Q: What does r2SCAN+rVV10 give for USb2O6 in #36?
A: The theoretical density is 6.83 g/cc, the energy above the lowest-energy combination of other phases is 46 meV per atom and the cohesive energy of the solid is 5.44 eV/atom.

In experiments on As2Te3 (P21/c), the band gap is 1.0 eV.
Task: estimate the HSE06 result for As2Te3 in #14.
Answer: calculated band-gap energy 1.10 eV

Task: estimate the PBE result for LaRhC2 in #76.
Answer: theoretical density 7.23 g/cc, energy above the lowest-energy combination of other phases 18 meV per atom, cohesive energy of the solid 6.76 eV/atom and density of states at the Fermi level 0.10 per eV per atom

Task: estimate the r2SCAN+U result for FeTiO3 in #137.
Answer: net spin moment 0.00 Bohr magnetons per atom

Task: estimate the r2SCAN+rVV10 result for Y2MgSe4 in #227.
Answer: mean atomic volume 27.8 Å³/atom

Task: estimate the PBE result for Ge5O3(BO3)2Te4 in C2.
Answer: theoretical density 2.36 g/cc, energy above the lowest-energy combination of other phases 63 meV per atom and cohesive energy of the solid 4.71 eV/atom

Q: What does PBE give for double perovskite LiLa2ReO6?
A: The theoretical density is 7.36 g/cc, the energy above the lowest-energy combination of other phases is 66 meV per atom and the cohesive energy of the solid is 6.26 eV/atom.

Q: What does r2SCAN give for TiP in #194?
A: The shear modulus is 98.4 GPa and the elastic modulus is 241 GPa.

Q: What does r2SCAN+rVV10 give for WOBr4 in #79?
A: The theoretical density is 5.50 g/cc, the energy above the lowest-energy combination of other phases is -31 meV per atom and the cohesive energy of the solid is 3.86 eV/atom.

Q: What does r2SCAN+U give for VO(AsO4) in #85?
A: The theoretical density is 3.97 g/cc and the energy above the lowest-energy combination of other phases is 11 meV per atom.

Task: estimate the r2SCAN+rVV10 result for TlP in P21/c.
Answer: mean atomic volume 26.5 Å³/atom

Q: What does r2SCAN+rVV10 give for Li2Si5B50O18 in #1?
A: The theoretical density is 2.59 g/cc, the energy above the lowest-energy combination of other phases is 52 meV per atom and the cohesive energy of the solid is 6.42 eV/atom.

Task: estimate the r2SCAN+rVV10 result for Rb2MnF5 in P4/mmm.
Answer: theoretical density 3.65 g/cc, energy above the lowest-energy combination of other phases -5 meV per atom and cohesive energy of the solid 4.25 eV/atom

Task: estimate the r2SCAN result for Co4NiIr in #174.
Answer: mean atomic volume 11.4 Å³/atom

As measured, Ba2MgMoO6 (Fm-3m) has a band gap of 2.7 eV (powder, diffuse reflectance).
Task: estimate the HSE06 result for Ba2MgMoO6 in #225.
Answer: calculated smallest direct gap 3.62 eV and theoretical density 6.19 g/cc

Q: What does PBE give for Nb9Ru4Os3 in #221?
A: The calculated band-gap energy is 0.00 eV.